formula  symmetry  system  theory  remark  result  experiment
Ni (nickel)  -  thin (0001)-oriented layer, ~8 Å thick, outermost Ni replaced by Pd  GGA-PBE  -  WF 5.13 eV  -
(001)-oriented α-Bi₂Pd surface  C2/m  11.2 Å thick  GGA-PBE  -  surface formation energy 0.38 J/m2  -
ordered InP₀.₈As₀.₂  R3m  -  GGA-PBE  -  elastic constant C44 26.24 GPa; Poisson's ratio from the Hill-averaged bulk and shear moduli 0.276; hardness (Vickers, empirical estimate) 4.523 GPa; speed of sound (longitudinal, polycrystalline) 4.515 km/s; transverse elastic wave velocity in the polycrystal 2.513 km/s; θ_D from the mean sound velocity 277.5 K  -
ZrGeO₄ (zirconium germanate)  Cmmm  (100) face, 13.1 Å thick  HSE06@PBE  -  conduction band minimum below the vacuum level 6.19 eV  -
Li₂Pt₃B (lithium platinum boride)  P4₃32  (001) face, 6.8 Å thick  r2SCAN+rVV10  doubtful: it includes the strain energy of another functional's geometry  surface formation energy 1.77 J/m2  -
YSiGeTaO₈  I-4  -  GGA-PBEsol  -  elastic constant C33 299.8 GPa; elastic constant C44 58.33 GPa; mixing enthalpy with respect to I-4 YGe₂TaO₈ and I-4 YSi₂TaO₈ -1.432 meV per atom; Poisson's ratio from the Hill-averaged bulk and shear moduli 0.335; speed of sound (longitudinal, polycrystalline) 6.958 km/s; transverse elastic wave velocity in the polycrystal 3.465 km/s  -
(100)-oriented rutile-type osmium dioxide surface  -  4.5 Å thick  r2SCAN+rVV10  -  WF 5.41 eV  -
Al₆PSb₃As₂  Pm  -  GGA-PBEsol  -  volume per atom 25.5 Å³ per atom  -
M-yttrium tantalate  -  calcium-for-yttrium substitution (Ca_{Y}), 1 in every 4 substituted  HSE  -  calculated largest energy gap near the Fermi level 5.161 eV; calculated occupied-unoccupied gap 0.196 eV; net spin magnetization integrated over the cell 1 Bohr magnetons; largest single-site spin moment (m_max) 0.281 Bohr magnetons  undoped YTaO4 (C2/c): band gap 5.0 eV (transmittance)
LiFeP (lithium iron phosphide)  P4/nmm  neutral iron on the lithium site (Fe_{Li}), 24-atom supercell  GGA-PBEsol  -  DOS within ~0.4 eV of E_F 0.638 states/eV per atom; spin polarization P close to the Fermi level -29.92 %; net spin magnetization integrated over the cell 4.293 Bohr magnetons; largest single-site spin moment (m_max) 2.752 Bohr magnetons  -
zinc-blende silicon carbide  -  phosphorus-for-silicon substitution (P_{Si}), 1 in every 16 substituted  MACE-MPA-0 (machine-learned potential)  -  substitutional energy 1.26 eV  -
Mg₂SnSiN₄  I-4  neutral tin vacancy (V_{Sn}), 32-atom supercell, elemental reference states  PET-OMat-S (machine-learned potential)  -  defect formation enthalpy ΔH_f 7.06 eV  -
zinc-blende GaAs  F-43m  (110) surface, 8.2 Å film  GGA-PBE  -  surface formation energy 0.55 J/m2  surface energy 0.86 J/m² (zinc-blende, (110) face)
HfZrNbN3  Imm2  -  PET-MAD-S 1.6 (machine-learned potential)  -  volume per atom 11.6 Å³ per atom  -
ordered MoSe₁.₂₅S₀.₇₅  Cm  neutral sulfur vacancy (V_{S}) (site 3 of 3), 24-atom supercell, elemental reference states  revPBE  doubtful: it includes the strain energy of another functional's geometry  defect formation enthalpy ΔH_f 2.84 eV  -
Sc₃B₅N₈  Cm  -  r²SCAN  -  m_e* 1.29 m_0  -